Computed values

Ga₂In₃As₃Sb₂ [Imm2, no. 44], (010) face, film 4.3 angstroms in thickness | PBEsol | theoretical lowest direct bandgap: 0.368 eV
B₃N₂As [I-4m2, no. 119] | HSE06 | theoretical lowest direct bandgap: 2.001 eV
CdPb₄Te₅ [C2/m, no. 12], (100) face, film 11.6 angstroms in thickness | PBEsol | theoretical lowest direct bandgap: 0.516 eV
BeZn2SSe2 [Imm2], (100) surface, 5.7 Å film | PBEsol | theoretical lowest direct bandgap: 2.307 eV
thallium triiodide (TlI₃) [Pnma, no. 62], (001) face, film 19.1 angstroms in thickness | r2SCAN | theoretical lowest direct bandgap: 1.986 eV
CdGeTeO₆ [P312, no. 149], (11-20) face, film 7.6 angstroms in thickness | PBEsol | theoretical lowest direct bandgap: 0.765 eV
AcBr₂I [Cmcm, no. 63], (010) face, film 12.2 angstroms in thickness | HSE06 | theoretical lowest direct bandgap: 4.002 eV
Ga₅InN₆ [C2, no. 5], (100) face, film 4.9 angstroms in thickness | HSE06 | theoretical lowest direct bandgap: 2.359 eV
SnNaF₂Br [P2₁/m, no. 11], (010) face, film 6.1 angstroms in thickness | HSE06 | theoretical lowest direct bandgap: 4.584 eV
Cs₅HF₄ [I4/m, no. 87], (110) face, film 20.1 angstroms in thickness | HSE06 | theoretical lowest direct bandgap: 3.684 eV
Hg₂CuBS₄ [I-4, no. 82], (100) face, film 13.6 angstroms in thickness | HSE06 | theoretical lowest direct bandgap: 1.447 eV
Ge₈S₃Se₃Te₂ [Cm, no. 8] | HSE06 | theoretical lowest direct bandgap: 1.493 eV
Zn₂Hg₂CdTe₅ [I-4m2, no. 119], (100) face, film 8.9 angstroms in thickness | HSE06 | theoretical lowest direct bandgap: 1.666 eV
lead(IV) sulfide (PbS₂) [Pnnm, no. 58], (010) face, film 10.5 angstroms in thickness | evGW0@PBEsol | theoretical lowest direct bandgap: 1.568 eV
Y2CBr2 [R-3m] | HSEsol+SOC | theoretical lowest direct bandgap: 1.615 eV | hole effective mass (harmonic mean over directions): 0.856 m_0
YSI [Pmmn], sheet, 1 layer | HISS | theoretical lowest direct bandgap: 4.243 eV | hole effective mass (harmonic mean over directions): 0.452 m_0
AlGa₄P₄Sb [Cm, no. 8], (010) face, film 5.9 angstroms in thickness | HSE06 | theoretical lowest direct bandgap: 1.206 eV
PbFCl-type BaFI, (100) face, film 11.5 angstroms in thickness | AM05 | theoretical lowest direct bandgap: 4.179 eV
gallium niobate (GaNbO₄) [Pnc2, no. 30], (010) face, film 4.7 angstroms in thickness | HSE06 | theoretical lowest direct bandgap: 5.187 eV
Li₂KF₃ [I4/mmm, no. 139], (100) face, film 5.6 angstroms in thickness | r2SCAN+D3(BJ) | theoretical lowest direct bandgap: 6.864 eV
Zn₃SSe₂ [Cc, no. 9] | HSE06 | theoretical lowest direct bandgap: 2.587 eV
HgCd₂Se₂Te [Cm, no. 8], (010) face, film 6.6 angstroms in thickness | HSE06 | theoretical lowest direct bandgap: 1.952 eV
hafnium(IV) nitride (Hf₃N₄) [C2/m, no. 12], (001) face, film 16.2 angstroms in thickness | HSEsol | theoretical lowest direct bandgap: 2.121 eV [observed: bulk Hf3N4 (cubic (c-Hf3N4), I-43d): band gap 1.8 eV]
lithium zirconate (Li₂ZrO₃) [Cmmm, no. 65], (100) face, film 4.2 angstroms in thickness | HSE06 | theoretical lowest direct bandgap: 5.670 eV [observed: bulk Li2ZrO3 (C2/c): smallest direct gap 5.5 eV (powder, UV-vis diffuse reflectance)]